Compound, Space group, System, measured, Method, Remark, Result
AuAg3In, R3m, -0.75% biaxial strain in the (0001) plane, -, DFT (PBEsol), -, "mean in-plane stress, positive in tension -0.927 GPa"
AlAg, P-6m2, "(0001) biaxial strain, ε = +0.8%", -, DFT (PBEsol), without LO-TO splitting, highest zone-center phonon 262 cm-1
In3Ga2BN6, Amm2, -, -, PET-OMAD-S (machine-learned potential), -, formation energy 0.3 eV/atom
scheelite-type sodium perrhenate, -, "(001) biaxial strain, ε = +1.2%", -, WC, -, volume 14 Å³/atom
ZrHf3O8, P-4m2, "+1.6% biaxial strain in (100), no Poisson relaxation", -, PET-MAD-S 1.6 (machine-learned potential), -, "energy relative to the unstrained cell 7.421 meV/atom; mean in-plane stress, positive in tension 6.200 GPa"
Zn3Mn2VTi2, Amm2, -, -, DFT (PBEsol), doubtful, longest distance from Ti to its first shell of neighbours 3.247 Å
cubic sodium sulphide, -, -, -, GW (G0W0 from PBE), -, calculated band gap 4.2 eV
SnInAg5Sb, Pmm2, "(001) biaxial strain, ε = +3%", -, DFT (PBEsol), -, strain normal to the (001) plane -3.646 %
NbTa2C3, Immm, uniaxial [100] strain of -3.6%, -, DFT (PBEsol), -, volume 11 Å³/atom
TiHf4Se10, -, "2D form, in-plane ε_xx = ε_yy = -1%", -, r2SCAN meta-GGA, -, electron affinity 5.3 eV
Mo2W3N5, Cm, "+1% biaxial strain in (100), no Poisson relaxation", -, r2SCAN meta-GGA, -, mean distance to the nearest neighbour 2.151 Å; shortest distance from N to its first shell of neighbours 2.134 Å; longest distance from N to its first shell of neighbours 2.305 Å
ZnNi2Mn, Pmmm, under +3% shear between [010] and [100], -, WC, -, magnetic moment 1.1 μB/atom
anhydrite II (calcium sulfate), -, "(001) biaxial strain, ε = -2.4%", -, AM05, -, hole mass (harmonic mean over directions) 3.151 m_e
ZrHfP2ICl, -, 2D form, -, HSE03, -, ionization potential 5.9 eV
PbSnSi4Ge6, C222, -, -, DFT-LDA, -, density of states within about 0.4 eV of the Fermi level 0.084 states/eV per atom
Ag2Te, Cmce, -, "Ag2Te (α, monoclinic, P21/c): Debye temperature 150 K (80 K)", r2SCAN meta-GGA, -, transverse speed of sound in a polycrystal 1.241 km/s; elastic Debye temperature 145.4 K
InGa4AlN6, P3m1, "-3% uniaxial strain along [0001], other dimensions held", -, PBE0@PBE, -, calculated band gap 3.2 eV
cinnabar-type cadmium telluride, P3121, -, CdTe (F-43m): volume 34.01 Å³/atom (diffraction), DFT (PBE), -, volume 32 Å³/atom
manganese fluorosilicate (MnSiF6), P4/mmm, same cell size and shape as MgSiF6, -, rev-vdW-DF2, -, mean distance to the nearest neighbour 1.772 Å; mean distance from the Mn site to its 4 nearest neighbours 1.848 Å
Rb2TeBrF6, Fm-3m, -, -, SevenNet-0 (machine-learned potential), -, lowest optical phonon at the zone centre (negative if imaginary) -86.93 cm⁻¹
MnTiPb2O6, P4/mmm, "(001) biaxial strain, ε = +1%", -, DFT (PBE), -, volume 12 Å³/atom
KMgAs, P4/nmm, on the lattice of KMgSb, -, r2SCAN0, -, calculated band gap 2.4 eV
β-silicon nitride, -, uniaxial [1-100] strain of -1%, "unstrained Si3N4 (P63/m): volume 10.40 Å³/atom (295 K, diffraction)", GFN1-xTB (tight binding), -, volume 11 Å³/atom
MoSeTe, P63mc, -, -, MS2, doubtful: it includes the strain energy of another functional's geometry, formation energy -0.5 eV/atom
Ga2ScAlO6, P1, +1.5% biaxial strain in the (100) plane, -, DFT (PBEsol), -, lattice constant a 6.140 Å; lattice constant b 6.425 Å; lattice constant c 6.751 Å; density 4.668 g/cm³; mean distance to the nearest neighbour 1.863 Å; shortest distance from Al to its first shell of neighbours 1.768 Å
ReMoW2Te8, Pm, uniaxial [100] strain of -0.8%, -, PBE+D3(BJ), -, volume 24 Å³/atom
lanthanum scandate (LaScO3), P63/mmc, uniaxial [0001] strain of +1%, -, DFT (PBEsol), -, lowest optical phonon at the zone centre (negative if imaginary) 76.69 cm⁻¹; mean electronic relative permittivity 4.486
lithium antimonide (Li3Sb), Fm-3m, same cell size and shape as Li3Bi, "unstrained Li3Sb (β, Fm-3m): band gap 1.25 eV", GW (G0W0 from LDA), -, calculated band gap 1.3 eV
Ni6FeMn, Cmmm, -, -, DFT-LDA, -, density of states within about 0.4 eV of the Fermi level 0.992 states/eV per atom; spin polarisation near the Fermi level -12.20 %; largest spin moment on one atom 3.006 μB
MgHfO3, R32, -, -, DFT (PBEsol), -, electron effective mass 0.72 m_e
WS2, -, "sheet, +2% uniaxial strain in its plane, at right angles to a shortest lattice vector, other dimensions held", -, HSE06@PBE, -, electron affinity 3.6 eV
platinum disulfide (PtS2), -, 2D form, -, DFT (PBE), -, mean in-plane Young's modulus of the sheet 79.87 N/m